DFT results

compound; space group; case; measured; theory; remark; result
FeGa2Se4; #111; -; -; DFT (PBEsol); not the ground state; volume 23.3 Å³ per atom
Ir4Cu; #87; -; -; WC; -; computed band gap 0.00 eV
RbScO2; #194; at 4.5 GPa; RbScO2 (P63/mmc) at ambient pressure: volume 14.63 Å³/atom (diffraction); DFT (PBEsol); -; volume 13.8 Å³ per atom
Rb2HgSe; Fm-3m; -; -; hybrid DFT (HSE06); -; volume 36.4 Å³ per atom
Al3BSb3As; #38; -; -; DFT (r2SCAN); -; volume 24.9 Å³ per atom
B11 TiCu; -; -3% biaxial strain in the (110) plane; -; hybrid DFT (HSE06); -; computed band gap 0.00 eV
Ti2PdB2; #65; -; -; AM05; doubtful: it includes the strain energy of another functional's geometry; energy of formation -0.87 eV per atom
TiPt; #11; -; -; optB86b-vdW; doubtful: it includes the strain energy of another functional's geometry; energy of formation -0.95 eV per atom